Q: What does PET-OMat-S (machine-learned potential) give for FePt3 [I4/mmm] (-1.5% biaxial strain in the (001) plane)?
A: The volume per atom is 14.7 Å³/atom.
Measurements on unstrained FePt3 (Pm-3m) find a volume of 14.42 Å³/atom (diffraction).

Q: What does DFT-r2SCAN give for AuPTe [Cm] (remark: doubtful: it relaxed to a cell whose proportions differ from the given one's by over 8%)?
A: The volume per atom is 24.5 Å³/atom.

Q: What does MACE-MPA-0 (machine-learned potential) give for AgAlS2O8 [C2/m]?
A: The volume per atom is 13.4 Å³/atom.

Q: What does DFT-r2SCAN give for Yb2O2S [P-3m1] (at 6 GPa)?
A: The volume per atom is 14.7 Å³/atom.

Q: What does EAM (force field) give for MgNi2 [Fd-3m]?
A: The volume per atom is 14.7 Å³/atom.
Measurements on MgNi2 (P63/mmc) find a volume of 13.29 Å³/atom (diffraction).

Task: estimate the SevenNet-l3i5+D3(BJ) (machine-learned potential) result for Li2TeCl6 [P-31m] (+1.5% uniaxial strain along [1-100]).
Answer: volume per atom 23.5 Å³/atom

Task: estimate the DFT-r2SCAN result for Ga2S2Te [I41md] (+0.5% uniaxial strain along [100]).
Answer: volume per atom 26.1 Å³/atom

Task: estimate the PET-MAD-S 1.6 (machine-learned potential) result for WMo5N3 [P3m1] (+3% biaxial strain in the (0001) plane).
Answer: volume per atom 12.4 Å³/atom

Task: estimate the DFT-r2SCAN result for Hg2Tl4SeO [P2/m] (remark: doubtful: it relaxed to a cell whose proportions differ from the given one's by over 8%).
Answer: volume per atom 29.9 Å³/atom

Task: estimate the DFT-PBEsol result for ordered Sn0.5Ge0.1Si0.4 [Cm].
Answer: volume per atom 27.0 Å³/atom

Q: What does DFT-PBEsol give for Co4NiPd3 [R-3m]?
A: The volume per atom is 12.2 Å³/atom.

Q: What does PET-OMat-S (machine-learned potential) give for Pt7Co4 [P-1]?
A: The volume per atom is 14.1 Å³/atom.

Task: estimate the DFT-PBEsol result for Sc3Ga [P63/mmc].
Answer: volume per atom 20.2 Å³/atom

Task: estimate the DFT-r2SCAN result for Al8N4AsP3 [Cm] (+1.5% uniaxial strain along [010]).
Answer: volume per atom 15.0 Å³/atom

Task: estimate the DFT-r2SCAN result for Mg2HfZrN4 [P2/m] (+2% biaxial strain in the (001) plane).
Answer: volume per atom 11.7 Å³/atom

Task: estimate the rVV10 result for beta-SnSe [Cmcm] (at 2 GPa).
Answer: volume per atom 26.8 Å³/atom
Measurements on SnSe (Fm-3m) at ambient pressure find a volume of 27.27 Å³/atom (diffraction).

Q: What does PET-MAD-S 1.6 (machine-learned potential) give for LaGaSbBi [C2221]?
A: The volume per atom is 29.0 Å³/atom.

Task: estimate the DFT-PBEsol result for beta-RbCrCl3 [C2/m].
Answer: volume per atom 25.6 Å³/atom

Task: estimate the DFT-PBEsol result for TiSiC2 [P63mc] (+1.5% uniaxial strain along [11-20]).
Answer: volume per atom 11.7 Å³/atom

Task: estimate the PET-OMAD-S (machine-learned potential) result for skutterudite LaRu4Sb12 (+1.5% uniaxial strain along [001]).
Answer: volume per atom 23.6 Å³/atom

Q: What does MACE-MPA-0 (machine-learned potential) give for FeSn4 [P4/mcc]?
A: The volume per atom is 23.5 Å³/atom.

Task: estimate the rev-vdW-DF2 result for N2O [Pnma] (at 4 GPa).
Answer: volume per atom 11.9 Å³/atom

Task: estimate the DFT-r2SCAN result for AuCu2Al [P21/m].
Answer: volume per atom 13.8 Å³/atom

Task: estimate the PET-MAD-S 1.6 (machine-learned potential) result for K4Na2AsBi [P-6m2].
Answer: volume per atom 35.9 Å³/atom